According to r²SCAN, PbTi9O20 (C2/m) has a shear modulus of 90 GPa and a Young's modulus of 229 GPa.
At the HSE level, In₂SeS₂ (I4₁md) shows a calculated band gap of 2.70 eV.
At the GGA-PBEsol level, the FeZrP (013) surface (Pnma) (non-spin-polarized) shows a surface energy of 2.40 J/m2.
According to r²SCAN, Bi₄Pt₂Rh (C2/m) has a volume of 24.2 Å³/atom.
At the r²SCAN level, YSbSe3 (P21/m) shows a density of 5.04 g/cm³, an energy above competing phases of 29 meV/atom and a cohesive energy of 4.06 eV/atom.
According to r2SCAN+rVV10, ScAsTe3 (P21/m) has a net magnetic moment of 0.00 μB/atom.
At the r2SCAN+rVV10 level, Sc3AlC3 (Pmma) shows a shear modulus of 67 GPa and a Young's modulus of 165 GPa.
At the r²SCAN level, GaNi₃Ge₂ (P6/mmm) shows a formation energy of -0.31 eV/atom.
According to r²SCAN, WTi₃C₄ (I4/mmm) has a bulk modulus of 301 GPa.
At the RPBE level, the (021) surface of Fe6Ge5 (C2/m) shows an adsorption energy of H by RPBE of -0.40 eV, an adsorption energy of OH by RPBE of -0.09 eV and an adsorption energy of H less that of OH by RPBE of -0.31 eV.
At the the RPA on parting layers (on PBEsol's orbitals, with r2SCAN's spacing and relaxation) level, LiSO₃F (C2/m) shows an exfoliation energy by the RPA of 8.0 meV/Å².
At the r²SCAN level, ZnIrZr (Pnma) shows a net magnetic moment of 0.00 μB/atom.
According to r2SCAN+rVV10, Ni₆Sc₁₂Te (Im3̄) has a formation energy of -0.43 eV/atom.
According to r2SCAN+rVV10, PbSnB₂O₆ (R3̄) has a shear modulus of 51 GPa and a Young's modulus of 135 GPa.
According to r²SCAN, the Y₄Se₃S (011̄5) surface (R3̄m) has a work function of 2.92 eV.
According to the study of a defect in HSE06 (with r2SCAN+rVV10's lattice and size correction), Ti_Mg in BeMgTe₂ (I4̄2d) has a defect's donor level by HSE06, below the conduction-band bottom of 2.04 eV and a defect's deepest level by HSE06, from the nearer band edge of 0.81 eV.
According to HSE, Bi3Ta12NbO36 (P1) has a calculated band gap of 1.97 eV.
At the r²SCAN level, V₇Zn₁₆Bi₈SbO₄₈ (P1) shows a density of 6.29 g/cm³, an energy above competing phases of 21 meV/atom and a cohesive energy of 4.53 eV/atom.
At the r2SCANh level, Ca12Bi7GaGe12O48 (R-3) shows a volume of 13.3 Å³/atom.
At the r²SCAN level, the Zr₃As (100) surface (P4₂/n) shows a work function of 3.36 eV.
According to r²SCAN, Oᵢ in Cu₈BaP₄ (I4/m) has a binding energy of one added O atom of 1.87 eV, a volume that one added O atom takes up of 11.0 Å³ and a change of the cell's net moment with one O atom added of 0.00 μB.
At the HSEsol level, CrBi₈Ca₈K₇Cl₄₈ (P1) (remark: the magnetic order is undecided) shows a net magnetic moment of 0.07 μB/atom.
At the r2SCAN+rVV10 level, Pd₃Ta₄Te₁₆ (C2/m) shows a volume of 27.2 Å³/atom. When it is measured, the volume is 26.26 Å³/atom (diffraction).
At the r²SCAN level, neutral Vac_Sn in fluorite-type Sn₂Pt (Fm3̄m) (Sn-rich conditions) shows a formation energy of 0.35 eV.